First-principles data

We ran r2SCAN+U shifted to the HSE06 gap on Ti2CrSr3O9 (C2/m) and found that its refractive index at 589 nm (at 34° from a) is 2.26, its refractive index at 589 nm (at 35° from c) is 2.43 and its refractive index at 589 nm (along b) is 2.46.

When InKSiSe2S (C2/m) is calculated with r2SCAN+rVV10 shifted to the HSE06 gap, the refractive index at 589 nm (at 21° from c) is 2.69, the refractive index at 589 nm (at 55° from a) is 2.82 and the refractive index at 589 nm (along b) is 2.94.

When C12H12IN3O (P-1) is calculated with r2SCAN+rVV10 shifted to the HSE06 gap, the refractive index at 589 nm (at 26° from a) is 1.70, the refractive index at 589 nm (at 10° from b) is 1.86 and the refractive index at 589 nm (at 22° from c) is 2.02.

When NbCu2EuSr2O8 (I4/mcm) is calculated with r2SCAN shifted to the HSE06 gap, the refractive index at 589 nm (across c) is 2.71 and the refractive index at 589 nm (along c) is 2.19.

We ran r2SCAN shifted to the HSE06 gap on CuBa2O2Cl (R-3m) and found that its refractive index at 589 nm (across c) is 1.90 and its refractive index at 589 nm (along c) is 1.82.

We ran r2SCAN shifted to the HSE06 gap on Cs2Mo2O5(HAsO4)2·H2O (P-1) and found that its refractive index at 589 nm (at 7° from b) is 1.75, its refractive index at 589 nm (at 41° from c) is 1.82 and its refractive index at 589 nm (at 29° from a) is 1.86.

When PdCuKSe5 (P2_1/m) is calculated with r2SCAN shifted to the HSE06 gap, the refractive index at 589 nm (at 24° from a) is 3.67, the refractive index at 589 nm (at 37° from c) is 4.43 and the refractive index at 589 nm (along b) is 4.82.

We ran r2SCAN shifted to the HSE06 gap on Zn5K2P4 (Cmcm) and found that its refractive index at 589 nm (along a) is 3.42, its refractive index at 589 nm (along b) is 3.57 and its refractive index at 589 nm (along c) is 3.53.

We ran r2SCAN+rVV10 shifted to the HSE06 gap on NiTeSe2 (P2_1) and found that its refractive index at 589 nm (along a) is 4.21, its refractive index at 589 nm (perpendicular to the ab plane) is 5.78 and its refractive index at 589 nm (along b) is 5.92.

When Mg3V4P6O24 (P-1) is calculated with r2SCAN+U shifted to the HSE06 gap, the refractive index at 589 nm (at 43° from a) is 1.74, the refractive index at 589 nm (at 26° from c) is 1.78 and the refractive index at 589 nm (at 21° from b) is 1.79.

We ran r2SCAN+rVV10 shifted to the HSE06 gap on C4H18B12 (C2/c) and found that its refractive index at 589 nm (nearly perpendicular to the ab plane) is 1.79, its refractive index at 589 nm (at 6° from a) is 1.82 and its refractive index at 589 nm (along b) is 1.83.

When CaRuO3 (R-3) is calculated with r2SCAN shifted to the HSE06 gap, the refractive index at 589 nm (across c) is 2.79 and the refractive index at 589 nm (along c) is 2.51.

We ran r2SCAN shifted to the HSE06 gap on HgCa2O2Br2 (C2/m) and found that its refractive index at 589 nm (along b) is 1.96, its refractive index at 589 nm (at 51° from c) is 1.98 and its refractive index at 589 nm (at 15° from a) is 2.07.

We ran r2SCAN+rVV10 shifted to the HSE06 gap on SbF3 (antimony trifluoride) (C2/m) and found that its refractive index at 589 nm (at 11° from c) is 1.64, its refractive index at 589 nm (at 12° from a) is 1.72 and its refractive index at 589 nm (along b) is 1.76. In experiments on SbF3 (Ama2), the refractive index is 1.667 (at 589 nm, greatest principal value).

When TlSH (Cmcm) is calculated with r2SCAN shifted to the HSE06 gap, the refractive index at 589 nm (along a) is 3.03, the refractive index at 589 nm (along b) is 2.38 and the refractive index at 589 nm (along c) is 2.92.

When V2NiBiO8 (P-3m1) is calculated with r2SCAN+U shifted to the HSE06 gap, the refractive index at 589 nm (across c) is 2.59 and the refractive index at 589 nm (along c) is 2.71.

We ran r2SCAN+rVV10 shifted to the HSE06 gap on Bi3RbS5 (Pnma) and found that its refractive index at 589 nm (along a) is 3.51, its refractive index at 589 nm (along b) is 3.65 and its refractive index at 589 nm (along c) is 3.53.

When Mg3N2 (magnesium nitride) (P6_3/mmc) is calculated with r2SCAN shifted to the HSE06 gap, the refractive index at 589 nm (across c) is 2.20 and the refractive index at 589 nm (along c) is 2.35. As measured, Mg3N2 (Ia-3) has a refractive index of 2.3 (film, at 886 nm, spectroscopic ellipsometry).

We ran r2SCAN shifted to the HSE06 gap on Cs2NpO10S2 (P2_1/c) and found that its refractive index at 589 nm (at 49° from c) is 1.66, its refractive index at 589 nm (along b) is 1.67 and its refractive index at 589 nm (at 18° from a) is 1.69.

When Ba(NO2)2·H2O (P6_5) is calculated with r2SCAN shifted to the HSE06 gap, the refractive index at 589 nm (across c) is 1.69 and the refractive index at 589 nm (along c) is 1.55.

We ran r2SCAN+U+rVV10 shifted to the HSE06 gap on MnMgRb2Cl6 (R-3m) and found that its refractive index at 589 nm (across c) is 1.71 and its refractive index at 589 nm (along c) is 1.72.

We ran r2SCAN+rVV10 shifted to the HSE06 gap on MgPb2SrCl8 (P2/m) and found that its refractive index at 589 nm (at 23° from c) is 1.90, its refractive index at 589 nm (at 24° from a) is 1.91 and its refractive index at 589 nm (along b) is 1.93.

We ran r2SCAN shifted to the HSE06 gap on RhLiS2 (P-3m1) and found that its refractive index at 589 nm (across c) is 4.15 and its refractive index at 589 nm (along c) is 3.82.

When YbO(OH) (Pnma) is calculated with r2SCAN shifted to the HSE06 gap, the refractive index at 589 nm (along a) is 1.70, the refractive index at 589 nm (along b) is 1.75 and the refractive index at 589 nm (along c) is 1.72.

We ran r2SCAN+U shifted to the HSE06 gap on V2Li3O4F2 (P2_1/m) and found that its refractive index at 589 nm (perpendicular to the ab plane) is 1.75, its refractive index at 589 nm (along a) is 2.86 and its refractive index at 589 nm (along b) is 3.35.

We ran r2SCAN shifted to the HSE06 gap on wurtz-kesterite ZnAg2SiS4 and found that its refractive index at 589 nm (along b) is 2.45, its refractive index at 589 nm (nearly perpendicular to the ab plane) is 2.48 and its refractive index at 589 nm (at 3° from a) is 2.50.

We ran r2SCAN+rVV10 shifted to the HSE06 gap on C7H8N6O2S (P-1) and found that its refractive index at 589 nm (at 34° from a) is 1.69, its refractive index at 589 nm (at 8° from b) is 1.93 and its refractive index at 589 nm (at 26° from c) is 2.03.

When Sc2S2ICl (Pmm2) is calculated with r2SCAN+rVV10 shifted to the HSE06 gap, the refractive index at 589 nm (along a) is 2.59, the refractive index at 589 nm (along b) is 2.55 and the refractive index at 589 nm (along c) is 2.37.

When Cr2MnAg2Se6 (C2/m) is calculated with r2SCAN shifted to the HSE06 gap, the refractive index at 589 nm (at 8° from a) is 3.68, the refractive index at 589 nm (along b) is 3.60 and the refractive index at 589 nm (nearly perpendicular to the ab plane) is 3.88.

We ran r2SCAN+rVV10 shifted to the HSE06 gap on C14H15N3 (P-1) and found that its refractive index at 589 nm (at 33° from b) is 1.65, its refractive index at 589 nm (at 24° from a) is 2.02 and its refractive index at 589 nm (at 47° from c) is 2.23.

We ran r2SCAN+rVV10 shifted to the HSE06 gap on La3PS6 (Cmc21) and found that its refractive index at 589 nm (along a) is 2.63, its refractive index at 589 nm (along b) is 2.63 and its refractive index at 589 nm (along c) is 2.59.

When ReCs2I2Cl4 (I4/mmm) is calculated with r2SCAN+rVV10 shifted to the HSE06 gap, the refractive index at 589 nm (across c) is 2.00 and the refractive index at 589 nm (along c) is 2.26.